## indium bismuthide (P4/nmm, #129), +1.2% uniaxial strain along [001]
PBE+D3(BJ) results
cell volume per atom: 29.9 Å³/atom
experiment: unstrained InBi (P4/nmm): volume 29.88 Å³/atom (diffraction)

## Cd$_4$BeSe$_2$Te$_3$ (Imm2, #44)
DFT (PBEsol) results
cell volume per atom: 29.2 Å³/atom

## Hf$_4$Al$_2$CN (P$\bar{3}$m1, #164), -1.6% biaxial strain in the (0001) plane
PET-OMat-S (machine-learned potential) results
cell volume per atom: 15.9 Å³/atom

## AgCu$_5$Sn$_2$ (Pm, #6)
MACE-MPA-0 (machine-learned potential) results
cell volume per atom: 15.3 Å³/atom

## Na2Sb4O11 (R-3c), -1% biaxial strain in the (10-10) plane
DFT (PBEsol) results
cell volume per atom: 11.9 Å³/atom

## Sn2GeC (I212121), +2.4% biaxial strain in the (001) plane
DFT (PBEsol) results
cell volume per atom: 21.3 Å³/atom

## ScTaB$_2$ (Pmn2$_1$, #31), -0.75% uniaxial strain along [010]
DFT (PBEsol) results
cell volume per atom: 11.8 Å³/atom

## rock-salt HfN (Fm-3m)
LAK results
cell volume per atom: 11.7 Å³/atom
experiment: volume 11.53 Å³/atom (diffraction)

## AlNbC2 (P63mc)
DFT (PBEsol) results
cell volume per atom: 13.2 Å³/atom

## boron nitride (P$\bar{6}$m2, #187), +0.5% uniaxial strain along [11-20]
GFN1-xTB (tight binding) results
cell volume per atom: 9.3 Å³/atom
experiment: unstrained BN (F-43m): volume 5.91 Å³/atom (diffraction)

## potassium hexachlorotantalate(IV) (Fm$\bar{3}$m, #225), at 1 GPa
PET-OMAD-S (machine-learned potential) results
cell volume per atom: 24.7 Å³/atom
experiment: K2TaCl6 (Fm-3m) at ambient pressure: volume 27.72 Å³/atom (293 K, diffraction)

## Mg2Zn3CdO6 (Cm), -1.5% uniaxial strain along [010]
DFT (PBEsol) results
cell volume per atom: 12.5 Å³/atom